## Pb$_2$RuTaO$_6$ (P4/mmm, tetragonal), under 10 GPa
HSEsol results
magnetic moment: 0.10 μB/atom

## YHf4Mn5 (P4/mmm)
PBEsol results
magnetic moment: 0.48 μB/atom

## RbNdO$_2$ (R$\bar{3}$m, rhombohedral)
PBEsol results
lattice constant a: 3.581 Å
lattice constant c: 19.37 Å
density: 6.059 g/cm³
mean distance to the nearest neighbour: 2.509 Å
experiment: a = 3.638, c = 19.58 Å (diffraction)

## YGe$_3$ (Cmcm, orthorhombic), under 6 GPa
r2SCAN+D3(BJ)-ATM results
density of states within about 0.2 eV of the Fermi level: 0.270 states/eV per atom

## Ga$_4$Al$_2$N$_5$Sb (Cm, monoclinic)
BLYP results
remark: doubtful: it includes the strain energy of another functional's geometry
formation energy: -0.44 eV/atom

## Li$_4$CrFe$_3$O$_8$ (P2/m, monoclinic)
r2SCAN results
magnetic moment: 1.12 μB/atom

## HfZrMo$_2$N$_4$ (P3m1, trigonal)
PET-OMat-S (machine-learned potential) results
remark: doubtful: it includes the strain energy of another functional's geometry
formation energy: -0.77 eV/atom

## MoTi$_4$N$_5$ (I4/mmm, tetragonal), at the lattice parameters of HfTi$_4$N$_5$
rev-vdW-DF2 results
density of states within about 0.2 eV of the Fermi level: 0.470 states/eV per atom

## ScRhPtSn (I$\bar{4}$m2, tetragonal)
r2SCAN results
formation energy: -0.93 eV/atom

## Ba2ScAuS6 (Fm-3m)
r2SCAN results
formation energy: -1.31 eV/atom

## LaAg5S4 (C2/m)
PET-OMAD-S (machine-learned potential) results
remark: without LO-TO splitting
highest zone-center phonon: 279 cm-1

## Mg$_3$Y$_2$CuAu (Amm2, orthorhombic)
r2SCAN results
density of states within about 0.2 eV of the Fermi level: 0.581 states/eV per atom

## LaY3Zn3Ga (R3m), R3m order with 25% unlike pairs
HSE06 results
remark: doubtful: it includes the strain energy of another functional's geometry
energy relative to the R3m order with 50% unlike pairs: -5.699 meV/atom

## NiCu3Al3 (R3m)
PET-OMat-S (machine-learned potential) results
volume: 13.0 Å³/atom

## Ta$_3$WC$_4$ (Pm$\bar{3}$m, cubic)
r2SCAN results
formation energy: -0.48 eV/atom

## YbNiIn$_2$ (Cmcm, orthorhombic)
r2SCAN+SOC results
density of states within about 0.2 eV of the Fermi level: 3.474 states/eV per atom